Simulation summary

| Compound | Space group | Case | Method | Calculated band gap [eV] | expt. |
|---|---|---|---|---|---|
| Sn2Ga | Fm-3m, No. 225 | - | PW91 | 0.00 | - |
| CdCl2-type CdBr2 | - | - | PBEsol | 2.60 | optical gap = 4.96 eV (lowest exciton absorption band) |
| Pd4S | P-42_1c, No. 114 | - | r2SCAN | 0.00 | - |
| WS2 | - | sheet | rev-vdW-DF2 | 1.89 | - |
| WNbS2Te2 | P3m1, No. 156 | - | optB86b-vdW | 0.00 | - |
| cubic SnBaO3 | Pm-3m, No. 221 | - | GW (G0W0@LDA) | 2.44 | band gap = 3.1 eV (perovskite) |
| ordered AlP0.5Sb0.5 | R3m, No. 160 | under biaxial strain of -1.5% in the (10-10) plane | GW (G0W0@PBE) | 0.99 | - |
| ordered GaSb0.75P0.25 | P-43m, No. 215 | using the In4Sb3P cell parameters | r2SCAN | 0.00 | - |
| Sc3AlN4 | I4/mmm | - | PBE | 0.40 | - |
| WSSe | Cm, No. 8 | - | GW (G0W0@PBE) | 1.24 | WSSe (P3m1): optical gap = 1.9 eV (film, 1 layer, 0 K, photoluminescence) |
| CuSn2 | Fm-3m, No. 225 | - | PBE+D3(BJ) | 0.00 | - |
| AsF5 | I4/m, No. 87 | at p = 0.5 GPa | HSE06@PBE | 6.04 | - |
| InB4N5 | R3m, No. 160 | using the GaB4N5 cell parameters | LAK | 0.33 | - |
| BiSbSeTe2 | P2_1/m, No. 11 | under biaxial strain of +2.4% in the (010) plane | HSE06+D3(BJ) | 0.38 | - |
| MnNi2SnS6 | Cm | -1.5% biaxial strain in the (001) plane | LDA | 0.00 | - |
| ordered In0.75Al0.25As | Cm, No. 8 | under biaxial strain of -1% in the (001) plane | HSE06@PBE | 0.89 | - |